Computed values

wurtz-kesterite Li2ZnSnS4 was studied in DD-RSH-CAM, where its theoretical electronic band gap from the dielectric-dependent range-separated hybrid DD-RSH-CAM equals 4.23 eV. When it is measured, the band gap is 2.87 eV (powder, diffuse reflectance). orthorhombic Ba2MoO5 in Pnma was studied in DD-RSH-CAM, where its theoretical electronic band gap from the dielectric-dependent range-separated hybrid DD-RSH-CAM equals 4.55 eV.